Calculated properties

Ag₂HgO₂ (C2/c); HSE06; volume 19 Å³ per atom [lab value: Ag2HgO2 (P43212): volume = 16.05 Å³/atom (diffraction)]
Rb₂KRhF₆ (Fm3̄m); PBE; volume 19 Å³ per atom [lab value: volume = 17.48 Å³/atom (diffraction)]
Cs5GdS4 (P42/nmc); PBE; volume 45 Å³ per atom
Tl₂SnTe₂ (P1̄), no spin; r²SCAN+rVV10; volume 33 Å³ per atom
InSnS₂ (R3̄m); r²SCAN; volume 23 Å³ per atom
AgAuS (Pbcm); PBEsol; volume 23 Å³ per atom
ordered CoSe₁.₅S₀.₅ (R3̄); r²SCAN; volume 16 Å³ per atom
RbKO (F4̄3m); r²SCAN; volume 24 Å³ per atom
Li₃Mn₂CAs₂ (C2/m); r²SCAN; volume 17 Å³ per atom
LuCoS (F-43m); PBE; volume 16 Å³ per atom
Ta₇Nb₃Ir₃Pt₇ (Pmm2); PBE; volume 16 Å³ per atom
Na₂BeH₄ (Fddd); r²SCAN; volume 11 Å³ per atom